Simulation summary

TPSS predicts that HfZrNb2O8 in P2 has a N(E) within ~0.4 eV of EF of 0.456 states/eV per atom.

rigid-ion Morse (force field) predicts that ZrGeO4 in Cmmm, No. 65 (+1% uniaxial strain along [100]) has a volume of 11 Å3/atom. In experiments on unstrained ZrGeO4 (I41/a), the volume is 10.41 Å³/atom (diffraction).

r2SCAN predicts that orthorhombic ZnSiN2 (+0.5% biaxial strain in the (001) plane) has a unit-cell edge length a of 5.263 Å, a b of 6.289 Å, a unit-cell edge length c of 5.014 Å, a mass density of 4.862 g cm⁻³, a mean nearest-neighbour distance of 1.817 Å and a shortest center-to-vertex distance in the Si coordination polyhedron of 1.738 Å. Measurements on ZnSiN2 (Pna21) find a = 5.246, b = 6.28, c = 5.022 Å (powder XRD, on the paper's own axes).

r2SCAN gives ZrAg2SrSe4 in Cmm2, No. 35 (remark: doubtful: it relaxed to a cell whose proportions differ from the given one's by over 8%) a lowest ω_opt(Γ) (< 0 if imaginary) of 38.75 cm⁻¹.

PBE predicts that a sheet of BiFeSbTe4 has a unit-cell edge length a of 4.245 Å, a mean nearest-neighbour distance of 2.938 Å and a separation of the outermost nuclei along the surface normal of 10.68 Å.

MACE-MPA-0 (machine-learned potential) gives AgNbSr2O6 in Fm-3m, No. 225 a volume of 14 Å3/atom.

SevenNet-l3i5 (machine-learned potential) predicts that WC-type VN in P-6m2, No. 187 (remark: without LO-TO splitting) has a top zone-centre optical mode of 486 cm⁻¹.

PBE predicts that Zr3Si3N8 in P-6 has a conduction-band effective mass of 0.47 mₑ.

PBEsol gives Hg2AgAu in Pmm2, No. 25 a volume of 19 Å3/atom.

LDA gives VMoS4 in P-6m2, No. 187 (at 2 GPa) (remark: doubtful) a volume of 16 Å3/atom.

r2SCAN gives PbTaSe2 in P-6m2, No. 187 (-2% uniaxial strain along [11-20]) (remark: doubtful) a strain-induced change in total energy of 3.237 meV/atom.

HSE06@PBE gives Ge4SSe3 in Pm (+1% uniaxial strain along [001]) (remark: doubtful: the step to a band edge, which was taken from another method's bands, may not hold here) a calculated energy gap of 1.2 eV. In the lab, GeS0.25Se0.75 (alloy, Pnma) shows a band gap of 1.27 eV (nanostructure, diffuse reflectance).

PBE+U predicts that Ag5Cr2O6 in P-31m, No. 162 has an E_form of -1.1 eV per atom.

SevenNet-0 (machine-learned potential) gives Pt3Ti3GeSi2 in P-6, No. 174 (remark: without LO-TO splitting) a top zone-centre optical mode of 366 cm⁻¹.

LDA gives Cd3BiAs in Cmme a volume of 26 Å3/atom.

r2SCAN+rVV10 gives Ti3VSi4 in Pm, No. 6 (remark: doubtful: it includes the strain energy of another functional's geometry) an E_form of -0.7 eV per atom.